Calculated properties

crystal  symmetry  system  functional  remark  result  experiment
Al$_2$CuInO$_4$  P$\bar{6}$m2  -  PBE  -  crystallographic density D$_x$ 5.492 g cm⁻³; mean nearest-neighbour (NN) spacing 1.960 Å; a-axis lattice constant 2.911 Å; unit-cell edge length c 12.21 Å; mean bond length between the Al site and its 6 nearest neighbours 1.939 Å  -
Al$_5$PtTi$_2$  P2  -  PBE  doubtful: it includes the strain energy of another functional's geometry  formation energy -0.4 eV atom⁻¹  -
Bi$_3$SbSe$_6$  R3m  -  SevenNet-0+D3(BJ) (machine-learned potential)  -  VRH shear modulus G 15.18 GPa; Hill Young's modulus E$_H$ 41.10 GPa; second-order elastic constant C$_{11}$ 70.36 GPa; second-order elastic constant C$_{12}$ 34.76 GPa; second-order elastic constant C$_{13}$ 36.31 GPa; second-order elastic constant C$_{33}$ 65.20 GPa  -
Hf4NiBi2  I4/mcm  -  PBE  -  formation energy -0.3 eV atom⁻¹  -
Ir$_3$Ti$_2$V  P3m1  at a pressure of 6 GPa  LDA  -  average DOS within approximately ±0.2 eV of the Fermi level 0.863 states/eV per atom  -
ordered Ta$_{0.25}$Nb$_{0.75}$As$_{0.5}$P$_{0.5}$  Cm  biaxially strained by -0.5% in the (001) plane  PBEsol  -  calculated energy band gap 0.0 eV  -
cubic PbHfO3  Pm-3m  at 2 GPa  PBEsol  doubtful  hole effective mass m$_h$* harmonically averaged over directions 1.594 m0  -
Sc3InN4  Pm-3m  -  PBE  -  hole effective mass m$_h$* harmonically averaged over directions 0.561 m0  -
MoTi  Cmmm  ε_[010] = -0.8%, uniaxial  PBE  -  V/N 16 Å³/atom  -
CO2  P3221  -  PBEsol  -  V/N 7 Å³/atom  CO2 (Pa-3): volume = 14.82 Å³/atom (150 K, diffraction)
CdN$_2$Si  R3m  at a pressure of 4 GPa  PBE+D3  -  calculated energy band gap 0.0 eV  -
ordered Hf$_{0.25}$Zr$_{0.25}$Ti$_{0.5}$O$_2$  Pmm2  at a pressure of 2.5 GPa  PBEsol  -  longest center-to-vertex distance in the Hf coordination polyhedron 2.011 Å; dilatation ΔV/V -1.346 %  -